Calculated properties

Q: What does HSEsol give for LiMgGeSe3 [P-31m, #162]?
A: The volume is 21.2 Å³/atom.

Task: estimate the DFT-r2SCAN result for NbVO5 [Cm, #8].
Answer: volume 13.1 Å³/atom

Task: estimate the DFT-r2SCAN result for KZn4As3 [P4/mmm, #123].
Answer: volume 21.8 Å³/atom

Task: estimate the r2SCAN+rVV10 result for NdBi2O4Cl [P4/mmm, #123].
Answer: volume 17.2 Å³/atom
As measured, it has a volume of 17.16 Å³/atom (diffraction).